Calculated properties

ordered Sn0.5Si0.5O2 (Cmmm, no. 65)
functional: HSE06@PBE
calculated band gap: 3.69 eV

TaVCSi (R3m, no. 160)
functional: WC
calculated band gap: 0.00 eV

Si3H, sheet, strained +2% along both in-plane axes
functional: HSE06
calculated band gap: 1.47 eV

WSSe (P-6m2)
functional: PBE+D3(BJ)
calculated band gap: 0.56 eV
measured: WSSe (P3m1): optical gap = 1.9 eV (film, 1 layer, 0 K, photoluminescence)

Tl2Y2S3O (Pm)
functional: PBE0@PBE
calculated band gap: 2.69 eV

niobium titanium vanadium selenide Nb2TiVSe8 (C2/m, no. 12), biaxial ε∥ = +1.5%, (001) plane
functional: HSEsol
calculated band gap: 0.00 eV

ordered Ba0.5Sr0.5TiO3 (Fm-3m, no. 225)
functional: HSE06
calculated band gap: 3.12 eV
measured: Ba0.5Sr0.5TiO3 (alloy, Pm-3m): optical gap = 3.96 eV (film)

ScY3Si6N8O6 (Cm, no. 8), +1% strain along [100], no Poisson relaxation
functional: PBE
calculated band gap: 2.63 eV

ordered W0.5Mo0.5O3 (P2_1/m, no. 11)
functional: revTPSS
calculated band gap: 1.15 eV

stishovite (SiO2) (P4_2/mnm, no. 136)
functional: LDA
calculated band gap: 5.54 eV
measured: optical gap = 8.75 eV (single crystal, 290 K, optical absorption threshold)

hafnium phosphide Hf2P (P-62m, no. 189), biaxial ε∥ = +3%, (0001) plane
functional: LDA
calculated band gap: 0.00 eV

hafnium niobium titanium oxide HfNbTi2O8 (Cm, no. 8), biaxial ε∥ = -0.8%, (100) plane
functional: r2SCAN
calculated band gap: 0.00 eV

ordered Ta0.25Nb0.75C (Pmm2, no. 25), cell parameters taken from TaNb3N4
functional: r2SCAN
calculated band gap: 0.00 eV

Ta3SeI7 (P6_3mc, no. 186)
functional: PBE0@PBE
calculated band gap: 1.87 eV

Ru-Ga-Sn compound Ru6GaSn (P-6m2, no. 187)
functional: r2SCAN
calculated band gap: 0.00 eV

ordered Na0.5Li0.5GaTe2 (I-4, no. 82)
functional: PW91
calculated band gap: 1.65 eV

Co2Ir2GeSi3 (Pm)
functional: LAK
calculated band gap: 0.00 eV

Cd5S4Te (I4/m)
functional: PBEsol
calculated band gap: 0.00 eV
measured: CdS0.8Te0.2 (alloy): optical gap = 2.0 eV (film, direct allowed transition, Tauc plot)

willemite-II Si3N4 (I-43d), at 12 GPa
functional: PBE0@PBE
calculated band gap: 6.31 eV
measured: Si3N4 (c (cubic), Fd-3m) at ambient pressure: band gap = 4.8 eV

GeSi5 (P3m1, no. 156)
functional: HSE06@PBE
calculated band gap: 1.11 eV

gold copper gallium oxide AuCuGa2O4 (P-6m2, no. 187)
functional: PBEsol
calculated band gap: 0.24 eV

hafnium oxide HfO2 (C2/m, no. 12), biaxial ε∥ = -0.8%, (100) plane
functional: HSE06@PBE
calculated band gap: 6.87 eV
measured: unstrained HfO2 (amorphous): band gap = 5.7 eV (electron energy loss spectroscopy)

anatase-type ZrO2 (I4_1/amd, no. 141)
functional: HSE06@PBE
calculated band gap: 5.89 eV
measured: ZrO2 (P21/c): band gap = 5.5 eV

SrZnH2F2 (Cmmm)
functional: r2SCAN+rVV10
calculated band gap: 1.15 eV

hexagonal GaInO3 (P6_3/mmc, no. 194), ε_[0001] = +1.5%, uniaxial
functional: PBE0@PBE
calculated band gap: 3.83 eV
measured: unstrained GaInO3 (β-Ga2O3 type, C2/m): band gap = 3.3 eV (approximate)

ordered Sn0.25Si0.75 (R3m, no. 160), biaxial ε∥ = +3%, (0001) plane
functional: GW (G0W0 from PBE)
remark: doubtful: the step to a band edge, which was taken from another method's bands, may not hold here
calculated band gap: 0.43 eV

indium aluminum oxide InAlO3 (C2/m, no. 12), pressure: 2 GPa
functional: HSE06@PBE
calculated band gap: 4.11 eV

tantalum vanadium oxide TaVO5 (P2_1/m, no. 11), pressure: 8 GPa
functional: PBEsol
calculated band gap: 1.66 eV

zinc tin oxide ZnSnO3 (C2/m, no. 12)
functional: PBE0@PBE
calculated band gap: 3.07 eV
measured: ZnSnO3 (phase not stated): band gap = 3.5 eV (1e+20 carriers per cm³)

niobium vanadium nitride NbVN2 (P3m1, no. 156), (0001) in-plane biaxial strain of +1%, no out-of-plane cell relaxation
functional: PBE
calculated band gap: 0.00 eV

NaNO2 (Imm2), +2% uniaxial strain along [010]
functional: GW (G0W0 from PBE)
calculated band gap: 6.65 eV
measured: unstrained NaNO2 (Imm2): optical gap = 3.14 eV (293.15 K, optical absorption edge)

Ga2InB2P5 (I-4m2, no. 119), biaxial ε∥ = +0.5%, (001) plane
functional: rev-vdW-DF2
calculated band gap: 0.46 eV